YInN2 (space group R-3m), on the lattice of ScInN2
functional: rev-vdW-DF2
computed VBM–CBM gap: 1.0 eV

ScAl$_3$O$_6$ (space group Cm), biaxially strained by +1.2% in the (100) plane
functional: DFT (PBEsol)
computed VBM–CBM gap: 4.1 eV

CuPt-ordered InGaSb2 (space group R3m), -2.25% biaxial strain in the (0001) plane, other dimensions held
functional: mBJ
remark: doubtful: the gap is so narrow that the bands may be crossed or inverted
computed VBM–CBM gap: 0.1 eV
experimental value: unstrained Ga0.5In0.5Sb (alloy, F-43m): band gap = 0.34 eV

CdSbSnI (space group Pmmn), at a pressure of 2 GPa
functional: DFT (LDA)
computed VBM–CBM gap: 0.0 eV

Sb$_2$Se$_2$Te, 2D sheet
functional: GLLB-SC
computed VBM–CBM gap: 1.3 eV

GeS (space group R3m)
functional: DFT (LDA)
computed VBM–CBM gap: 0.5 eV
experimental value: GeS (orthorhombic, Pnma): band gap = 1.8 eV

FeGa$_3$ (space group P4$_2$/mnm), biaxially strained by +1.5% in the (001) plane
functional: DFT (PBE)
computed VBM–CBM gap: 0.4 eV

WMo3S4Te4 (space group Pm), -3% biaxial strain in the (001) plane
functional: HSE06@PBE
computed VBM–CBM gap: 0.9 eV

2H-WSSe
functional: HSE06@PBE
computed VBM–CBM gap: 1.2 eV
experimental value: WSSe (P3m1): optical gap = 1.89 eV (film, 1 layer, 4 K, reflectance contrast and photoluminescence)

tau-MnAl, with the lattice vectors of MnGa
functional: DFT (PBE)
computed VBM–CBM gap: 0.0 eV

Cd2ZnTe3 (space group Imm2), -3% biaxial strain in the (010) plane
functional: HSE06@PBE
computed VBM–CBM gap: 1.5 eV

WMoN$_2$ (space group P6$_3$/mmc), biaxially strained by +0.8% in the (0001) plane
functional: rSCAN
computed VBM–CBM gap: 0.0 eV